We ran PBEsol on tetragonal CsMg4PAs2 (P4/mmm) (at 1.5 GPa) (remark: without LO-TO splitting) and found that its maximum zone-center phonon frequency (no LO-TO splitting) is 325 cm⁻¹. When Li2ZrCl6 (R-3) is calculated with r2SCAN+D3(BJ) (remark: without LO-TO splitting), the maximum zone-center phonon frequency (no LO-TO splitting) is 352 cm⁻¹. We ran PBEsol on tetragonal Ba4ZnO5 (I4) (remark: without LO-TO splitting) and found that its maximum zone-center phonon frequency (no LO-TO splitting) is 456 cm⁻¹. We ran PBEsol on hexagonal LaCuSi (P63/mmc) (-1.5% uniaxial strain along [11-20]) (remark: without LO-TO splitting) and found that its maximum zone-center phonon frequency (no LO-TO splitting) is 304 cm⁻¹. We ran r²SCAN on La2Rh2Ag (P2/m) (remark: without LO-TO splitting) and found that its maximum zone-center phonon frequency (no LO-TO splitting) is 163 cm⁻¹. We ran HSE06 on cubic TiNiCuAl (F-43m) (at 4 GPa) (remark: without LO-TO splitting) and found that its maximum zone-center phonon frequency (no LO-TO splitting) is 323 cm⁻¹. When Si6CSn2Ge3 (C2) (+1.6% biaxial strain in the (001) plane) is calculated with PBEsol (remark: without LO-TO splitting), the maximum zone-center phonon frequency (no LO-TO splitting) is 628 cm⁻¹. We ran r²SCAN on monoclinic VRh (P2/m) (+1% biaxial strain in the (001) plane) (remark: without LO-TO splitting) and found that its maximum zone-center phonon frequency (no LO-TO splitting) is 293 cm⁻¹. When Li3VSe4 (P-43m) is calculated with PBEsol (remark: without LO-TO splitting), the maximum zone-center phonon frequency (no LO-TO splitting) is 435 cm⁻¹. Experimentally, AlB2 (P6/mmm) has a highest zone-centre phonon of 980 cm⁻¹ (hexagonal AlB2-type, Raman scattering). We ran MACE-MPA-0 (machine-learned potential) on AlB2 (P6/mmm) (remark: without LO-TO splitting) and found that its maximum zone-center phonon frequency (no LO-TO splitting) is 638 cm⁻¹. We ran HSE06 on tetragonal HfNiGa (I4mm) (remark: without LO-TO splitting) and found that its maximum zone-center phonon frequency (no LO-TO splitting) is 203 cm⁻¹. When LaLu3O6 (Pmn21) (+2% biaxial strain in the (100) plane) is calculated with PBEsol (remark: without LO-TO splitting), the maximum zone-center phonon frequency (no LO-TO splitting) is 576 cm⁻¹. We ran MACE-MPA-0 (machine-learned potential) on rhombohedral ZnSc2HfO6 (R-3) (remark: without LO-TO splitting) and found that its maximum zone-center phonon frequency (no LO-TO splitting) is 623 cm⁻¹. We ran PBEsol on orthorhombic Ca2PdNiZn (Imm2) (at 5 GPa) (remark: without LO-TO splitting) and found that its maximum zone-center phonon frequency (no LO-TO splitting) is 244 cm⁻¹. When tetragonal Pd2CuAl (I4/mmm) is calculated with r²SCAN (remark: without LO-TO splitting), the maximum zone-center phonon frequency (no LO-TO splitting) is 275 cm⁻¹. As measured, NaInS2 (rhombohedral layered, R-3m) has a highest zone-centre phonon of 293 cm⁻¹ (film, 300 K, Raman). When trigonal NaInS2 (P3m1) is calculated with PET-OMat-S (machine-learned potential) (remark: without LO-TO splitting), the maximum zone-center phonon frequency (no LO-TO splitting) is 291 cm⁻¹. We ran HSE06 on rhombohedral NaAg2ScCl6 (R3) (remark: without LO-TO splitting) and found that its maximum zone-center phonon frequency (no LO-TO splitting) is 283 cm⁻¹. When ScInSe2 (P63/mmc) (+2% biaxial strain in the (0001) plane, other dimensions held) is calculated with PET-OMat-S (machine-learned potential) (remark: without LO-TO splitting), the maximum zone-center phonon frequency (no LO-TO splitting) is 266 cm⁻¹. When Rh7Co (Fm-3m) is calculated with PBEsol (remark: not the ground state; without LO-TO splitting), the maximum zone-center phonon frequency (no LO-TO splitting) is 264 cm⁻¹. When Cu3Au-type MnNi3 (+2% uniaxial strain along [110]) is calculated with HSE06 (remark: without LO-TO splitting), the maximum zone-center phonon frequency (no LO-TO splitting) is 289 cm⁻¹. We ran r²SCAN on monoclinic CaMg3Se4 (Cm) (at 2 GPa) (remark: without LO-TO splitting) and found that its maximum zone-center phonon frequency (no LO-TO splitting) is 325 cm⁻¹. When cubic NiCu4Sn (F-43m) is calculated with PBEsol (remark: without LO-TO splitting), the maximum zone-center phonon frequency (no LO-TO splitting) is 371 cm⁻¹. We ran PBEsol on tetragonal AgGa3 (P4/mmm) (remark: without LO-TO splitting) and found that its maximum zone-center phonon frequency (no LO-TO splitting) is 154 cm⁻¹. Experimentally, ZnSiP2 (I-42d) has a highest zone-centre phonon of 494 cm⁻¹ (optical phonon spectroscopy). We ran PBEsol on ZnSiP2 (Pna21) (remark: without LO-TO splitting) and found that its maximum zone-center phonon frequency (no LO-TO splitting) is 496 cm⁻¹. When tetragonal GaVO4 (I-4) (at 4 GPa) is calculated with PBEsol (remark: doubtful: it relaxed to a cell whose proportions differ from the given one's by over 8%; without LO-TO splitting), the maximum zone-center phonon frequency (no LO-TO splitting) is 895 cm⁻¹. When Heusler GdPd2In is calculated with PET-OMat-S (machine-learned potential) (remark: without LO-TO splitting), the maximum zone-center phonon frequency (no LO-TO splitting) is 128 cm⁻¹. When orthorhombic SrGa2Se2Te2 (Cccm) is calculated with PET-OMAD-S (machine-learned potential) (remark: without LO-TO splitting), the maximum zone-center phonon frequency (no LO-TO splitting) is 255 cm⁻¹. When rhombohedral CaMnF6 (R-3) (-4.5% uniaxial strain along [0001], other dimensions held) is calculated with r²SCAN (remark: without LO-TO splitting), the maximum zone-center phonon frequency (no LO-TO splitting) is 636 cm⁻¹. When monoclinic BiAlS3 (P21/m) is calculated with MACE-MPA-0 (machine-learned potential) (remark: without LO-TO splitting), the maximum zone-center phonon frequency (no LO-TO splitting) is 398 cm⁻¹. We ran vdW-DF3-opt2 on stannite-type Cu2CdGeTe4 (remark: without LO-TO splitting) and found that its maximum zone-center phonon frequency (no LO-TO splitting) is 216 cm⁻¹. We ran r²SCAN on CaNi4O8 (R-3m) (-1.5% uniaxial strain along [0001]) (remark: without LO-TO splitting) and found that its maximum zone-center phonon frequency (no LO-TO splitting) is 642 cm⁻¹. When tetragonal TiZn2Si (P4/mmm) (+2% biaxial strain in the (001) plane, other dimensions held) is calculated with MACE-MPA-0 (machine-learned potential) (remark: without LO-TO splitting), the maximum zone-center phonon frequency (no LO-TO splitting) is 260 cm⁻¹.